Formula, Case, Method, Mean atomic volume [Å^3/atom], measured
orthorhombic KNbO₃, input structure: Amm2 (No. 38), MACE-MPA-0 (machine-learned potential), 13.7, volume 12.94 Å³/atom (diffraction)